DFT results

| Compound | Space group | Case | Theory | Remark | Result | expt. |
|---|---|---|---|---|---|---|
| cubic Li₂IrGa (110) | F4̄3m, No. 216 | 8.4 Å thick film | r²SCAN | - | vacuum work function 3.6 eV | - |
| rhombohedral CdZn₄S₃Te₂ (112̄0) | R3m, No. 160 | 8.3 Å thick film | HSE06 | - | computed direct band gap 2.574 eV | - |
| B2 KCl (110) | - | 7.9 Å thick film | LDA | - | conduction band minimum below the vacuum level 1.7 eV | KCl (Fm-3m): electron affinity = 0.4 eV |
| monoclinic In₂AlAsSb₂ | Cm, No. 8 | - | PBE | - | E_f -0.2 eV/atom | - |
| rock-salt HfC | Fm-3m | (001) surface, 16.1 Å film | PBE | - | specific surface energy 1.9 J/m² | HfC (phase not stated): mean surface energy = 1.825 J/m² (1773 K, multiphase equilibrium) |
| Pb2SSe | R-3m | (11-20) surface, 4.3 Å film | PBE | - | mean nearest-neighbour distance 2.763 Å; geometric slab thickness excluding atomic radii 1.959 Å; minimum interatomic distance 2.730 Å | - |
| monoclinic MgCd₂HgSe₄ (010) | Cm, No. 8 | 6.4 Å thick film | AM05 | - | conduction band minimum below the vacuum level 4.0 eV | - |
| beta-Li₂SO₄ (100) | P2₁/c, No. 14 | 8.1 Å thick film | r2SCAN+D4 | - | ionization potential 7.6 eV | - |
| GaAlS3 | Cc | (010) surface, 12.8 Å film | r2SCAN+rVV10 | doubtful: it includes the strain energy of another functional's geometry | specific surface energy 0.7 J/m² | - |
| wurtzite GaP (101̄0) | - | 9.9 Å thick film | HSE06@PBE | - | computed direct band gap 2.228 eV | GaP (P63mc): band gap = 2.19 eV (nanostructure, film, 10 K, photoluminescence excitation) |
| monoclinic MgPb (100) | C2/m, No. 12 | 21.9 Å thick film | LDA | - | vacuum work function 3.9 eV | - |
| rutile-type MnF₂ | - | - | PBEsol | not the ground state | highest spin moment of any atom 4.181 μ_B | ordered moment = 4.98 μB (rutile, for Mn, extrapolated to 0 K) |